According to PET-OMat-S (machine-learned potential), Ca₈Pt in Fm3̄m has a mean atomic volume of 39.2 Å³/atom.
At the DFT (r2SCAN) level, Li2BeSiTe4 in Fmm2 shows a mean atomic volume of 27.2 Å³/atom.
At the DFT (r2SCAN) level, ordered Cs₁.₅Rb₀.₅Se in I4̄2d shows a mean atomic volume of 48.5 Å³/atom.
At the hybrid DFT (HSE06) level, Cu4Zn2SiGeS8 in C2 (+1% uniaxial strain along [010]) shows a mean atomic volume of 18.7 Å³/atom.
According to hybrid DFT (HSE06), Ti₄Mo₃ in Cm (+2% biaxial strain in the (010) plane) has a mean atomic volume of 16.5 Å³/atom.
At the rVV10 level, Cr₂OTeBr₂ in Pmmn (at 1 GPa) shows a mean atomic volume of 21.9 Å³/atom.
According to DFT (r2SCAN), Zr₅Ni₄Al in P4/m (-1.6% uniaxial strain along [110]) has a mean atomic volume of 16.9 Å³/atom.
Experimentally, unstrained LaInO3 (Pnma) has a volume of 13.97 Å³/atom (295 K, diffraction). According to DFT (r2SCAN), perovskite LaInO₃ (+1.2% biaxial strain in the (001) plane) has a mean atomic volume of 14.3 Å³/atom.